We ran r²SCAN on cubic V₃Si ((001) plane strained biaxially by +0.5%) (remark: doubtful: the average over energy may be far from the value at the Fermi level itself, and can even change the other way) and found that its D(E) averaged from about 0.2 eV below to about 0.2 eV above EF is 1.367 states/eV per atom. When Ni3In3Sn2 in Pmm2 is calculated with MACE-MPA-0 (machine-learned potential), the average volume per atom is 20.8 Å^3/atom. We ran optB88-vdW on alpha-Ga2O3 in R-3c (+3% biaxial strain in the (0001) plane, other dimensions held) and found that its hole eff. mass (directional harmonic avg.) is 1.558 m0. When Sn₂Si₅ in No. 74 is calculated with GFN1-xTB (tight binding) (remark: doubtful: it relaxed to a cell whose proportions differ from the given one's by over 8%), the average volume per atom is 24.5 Å^3/atom. We ran PET-OMAD-S (machine-learned potential) on CaSnBi₂ in No. 123 and found that its isotropic shear modulus μ (Hill approximation) is 13.90 GPa, its E_Hill is 37.92 GPa, its stiffness matrix element C11 is 61.18 GPa, its stiffness matrix element C12 is 41.91 GPa, its stiffness matrix element C13 is 39.68 GPa and its stiffness matrix element C33 is 55.05 GPa. When α-Si₃N₄ in No. 159 (uniaxially strained by -1% along [0001]) is calculated with PBEsol, the electron band mass is 0.68 m0. Experiment gives Si3N4 (amorphous) an electron mass of 0.5 m_e (film, approximate value). When In₆AsSb₅ in No. 156 is calculated with LDA, the average volume per atom is 32.6 Å^3/atom. We ran PET-MAD-S 1.6 (machine-learned potential) on Li₂PbO₃ in No. 15 and found that its average volume per atom is 10.7 Å^3/atom. When an ultrathin sheet of BiSbSeTe₂ (strained +3% along both in-plane axes) is calculated with PBE0@PBE (remark: doubtful), the EA is 4.55 eV. We ran PBEsol on BC₂N in No. 17 (remark: without LO-TO splitting) and found that its highest phonon wavenumber at q = 0 (without LO–TO splitting) is 1241 cm-1. When Ga12P6BiSb4As in Cm is calculated with PBEsol, the formation energy per atom is -0.18 eV per atom. We ran PET-OMAD-S (machine-learned potential) on Ti₄CoAlN₂ in No. 187 (at 4.5 GPa) and found that its average volume per atom is 11.7 Å^3/atom. We ran PBEsol on SmS in No. 225 (uniaxially strained by -2% along [110]) and found that its average volume per atom is 22.8 Å^3/atom. Measurements on unstrained SmS (Fm-3m) find a volume of 23.15 Å³/atom (diffraction). We ran PBEsol on Mg₄SnSiO₈ in No. 156 (in the unit cell of Mg₄GeSiO₈) and found that its wavenumber of the lowest-lying optical phonon at the Brillouin zone centre (negative if imaginary) is 99.31 cm-1, its average ε∞ is 3.228, its long-wavelength refractive index n∞ averaged over polarisation directions is 1.797 and its signed birefringence (nε − nω) is 0.051. We ran PBE+D3(BJ) on PtSSe in No. 1 and found that its D(E) averaged from about 0.4 eV below to about 0.4 eV above EF is 0.190 states/eV per atom and its total energy with respect to the C2/m-ordered phase is -2.289 meV atom⁻¹. We ran PBEsol on BaTi₃O₆ in No. 123 and found that its total magnetic moment per atom is 0.17 μB per atom. We ran PBEsol on cubic antiperovskite Ca3GeO in Pm-3m and found that its D_calc is 3.392 g/cm3, its avg. NN distance rNN is 2.532 Å, its a-axis lattice constant is 4.676 Å and its mean Ge-site bond distance (CN = 12) is 3.306 Å. When Ca3GeO (Pm-3m) is measured, a = 4.728 Å (diffraction). When HfTiO4 in P-4m2 is calculated with PBE (remark: doubtful: it includes the strain energy of another functional's geometry), the formation energy per atom is -3.17 eV per atom. In the lab, HfTiO4 (orthorhombic alpha-PbO2 type, disordered, Pbcn) shows a formation enthalpy of -2034 kJ/mol (powder, 298 K, oxide-melt solution calorimetry with tabulated oxide enthalpies). We ran PET-MAD-S 1.6+D3(BJ) (machine-learned potential) on 19H-SiC in No. 156 and found that its formation energy per atom is -0.36 eV per atom. Measurements on SiC (phase not stated) find a formation enthalpy of -65.3 kJ/mol (298 K, marked uncertain). When Ge3As4 in Fd-3m is calculated with PBEsol, the formation energy per atom is 0.23 eV per atom. When WMo₂ in No. 69 is calculated with r²SCAN, the wavenumber of the lowest-lying optical phonon at the Brillouin zone centre (negative if imaginary) is 131.5 cm-1. We ran PBE on KLuS₂ in No. 166 and found that its average volume per atom is 25.2 Å^3/atom. Measurements on KLuS2 (R-3m) find a volume of 24.61 Å³/atom (301 K, diffraction). When ZrTi₂Nb₂N₅ in No. 160 is calculated with WC, the D(E) averaged from about 0.2 eV below to about 0.2 eV above EF is 0.443 states/eV per atom. We ran LDA on ordered CdS₀.₅Se₀.₅ in No. 160 and found that its isotropic shear modulus μ (Hill approximation) is 17.11 GPa, its E_Hill is 47.04 GPa, its stiffness matrix element C11 is 90.96 GPa, its stiffness matrix element C12 is 50.48 GPa and its stiffness matrix element C13 is 45.59 GPa.